DFT results

PW91 run on wurtzite CdSe (space group P63mc) finished: volume = 29.5 Å³/atom [expt.: volume 28.05 Å³/atom (diffraction)]
PBE run on Hf2Pb3O7 (space group I4/mmm) finished: volume = 15.3 Å³/atom